Calculated properties

DFT (PBEsol) predicts that TiSeTe (space group P3m1) has a volume of 23.3 Å³/atom.

DFT (PBEsol) gives a sheet of MoTe2 (two layers, parallel, Te over a hollow) a calculated smallest direct gap of 1.063 eV.

DFT (PBEsol) gives In4N2SbAs (space group Pmm2, No. 25) ((2+2) SL) an energy of formation of 0.18 eV/atom.

PBE+D3(BJ) gives an ultrathin sheet of InS (parallel bilayer, S-on-S stacking) an ionization energy of 6.18 eV.

DFT (PBEsol) predicts that HfZr2MoC2N2 (space group Cm, No. 8) ((1+1) SL) has a volume of 12.1 Å³/atom.

vdW-DF-cx predicts that HfTiCN (space group P3m1, No. 156) has an energy of formation of -1.41 eV/atom.

DFT (PBE) gives LaYO3 (space group P3m1) a calculated band gap of 4.02 eV.

DFT-LDA gives an ultrathin sheet of ordered In0.5Ga0.5S0.5Se0.5 (remark: doubtful) an ionization energy of 6.11 eV.

PET-OMAD-S (machine-learned potential) predicts that TaWSi2C4 (space group I-4, No. 82) ((1+1) SL) has an energy of formation of 0.28 eV/atom.

hybrid DFT (HSE06) predicts that an ultrathin sheet of WTe2 (2L, θ = 180°, Te atop Te) has an electron affinity of 3.40 eV.

DFT (PBEsol) gives cubic Nb3Sn a volume of 18.1 Å³/atom. In the lab, it shows a volume of 18.42 Å³/atom (diffraction).

DFT (r2SCAN) predicts that ordered Zr0.5Ti0.5Si (space group Pmn21, No. 31) has a density of states within about 0.4 eV of the Fermi level of 0.344 states/eV per atom.

DFT (r2SCAN) gives LiBiTiSnO6 (space group R3, No. 146) ((1+1) SL) a density of 6.645 g/cm³, a mean distance to the nearest neighbour of 2.012 Å, a lattice constant a of 5.465 Å, a lattice constant c of 13.87 Å, a mean distance from Ti to its 3 nearest neighbours of 1.905 Å and a mean distance from Sn to its 3 nearest neighbours of 2.016 Å.

PBEsol+D3 predicts that an ultrathin sheet of BiSbSeTe2 (two monolayers stacked with a 180° twist, tellurium above antimony) has a calculated band gap of 0.50 eV.

DFT (PBE) predicts that PdFeCoNi (space group Pmmm, No. 47) has a density of states within about 0.4 eV of the Fermi level of 0.809 states/eV per atom, a spin polarisation near the Fermi level of -61.41 % and a largest spin moment on one atom of 2.896 μB.

DFT (r2SCAN) predicts that InGaPAs (space group Pmm2) (1 + 1 superlattice) has a transverse speed of sound in a polycrystal of 2.819 km/s and an elastic Debye temperature of 322.7 K.

MACE-MPA-0+D3(BJ) (machine-learned potential) gives Cd2Zn2Se2TeS (space group P3m1) (2 + 2 superlattice) an energy of formation of -0.55 eV/atom.

DFT (PBEsol) predicts that LiAlPBr (space group P63mc, No. 186) has a density of 2.492 g/cm³, a mean distance to the nearest neighbour of 2.371 Å, a lattice constant a of 4.189 Å, a lattice constant c of 12.70 Å and a mean distance from Br to its 4 nearest neighbours of 2.792 Å.

MS2 predicts that V2CAs MAX phase (remark: doubtful: it includes the strain energy of another functional's geometry) has an energy of formation of -0.56 eV/atom.

PET-OMat-S (machine-learned potential) gives AuCuPd (space group P2/c, No. 13) ((2+2) SL) a bulk modulus of 146 GPa.

PBE+D3(BJ) predicts that an ultrathin sheet of BiSbSTe2 (bilayer, parallel stacking, Te over Sb) (remark: doubtful) has an ionization energy of 4.90 eV.

PBE+D3(BJ) predicts that an ultrathin sheet of WSSe (two monolayers stacked with a 180° twist, selenium above sulfur) has a binding energy of the two layers of 0.379 J/m².

PBE+D3(BJ) gives an ultrathin sheet of TiSSe an energy of formation of -1.17 eV/atom.

PET-MAD-S 1.6 (machine-learned potential) predicts that ZrMoN2 (space group P-6m2, No. 187) has a bulk modulus of 216 GPa.

PET-OMAD-S (machine-learned potential) predicts that CuIr (space group P4/nmm) (2 + 2 superlattice) has a shear modulus (Hill average) of 128.2 GPa, a Young's modulus (Hill average) of 326.5 GPa, a Poisson's ratio (Hill average) of 0.273, a longitudinal speed of sound in a polycrystal of 4.990 km/s, a transverse speed of sound in a polycrystal of 2.789 km/s and an elastic Debye temperature of 394.4 K.

RPBE+U gives GdScO3 (space group P3m1, No. 156) ((1+1) SL) a hole mass (harmonic mean over directions) of 0.925 m_e and a largest spin moment on one atom of 6.828 μB.

DFT (PBE) predicts that an ultrathin sheet of VTeSe (bilayer, parallel stacking, Se over Te) has a largest spin moment on one atom of 0.853 μB.

DFT (PBEsol) predicts that an ultrathin sheet of SiTe2 (bilayer, 0° twist, Te over deeper-lying Te) has a density of states within about 0.2 eV of the Fermi level of 0.473 states/eV per atom.

PET-MAD-S 1.6 (machine-learned potential) gives ordered Ga0.75Al0.25Sb0.5As0.5 (space group Pmm2, No. 25) ((2+2) SL) a shear modulus (Hill average) of 35.06 GPa, a Young's modulus (Hill average) of 87.33 GPa, a Poisson's ratio (Hill average) of 0.245, a Vickers hardness (empirical estimate) of 5.294 GPa, a longitudinal speed of sound in a polycrystal of 4.534 km/s and a transverse speed of sound in a polycrystal of 2.633 km/s.

r2SCAN+rVV10 gives AuSb4 (space group Ccce) (remark: doubtful) a density of states within about 0.4 eV of the Fermi level of 0.448 states/eV per atom.

DFT (PBEsol) predicts that ScInO3 (space group P3m1, No. 156) ((1+1) SL) has a calculated band gap of 2.14 eV.

rev-vdW-DF2 gives an ultrathin sheet of NbS2 (two monolayers stacked with a 180° twist, sulfur above niobium) a work function of 6.29 eV.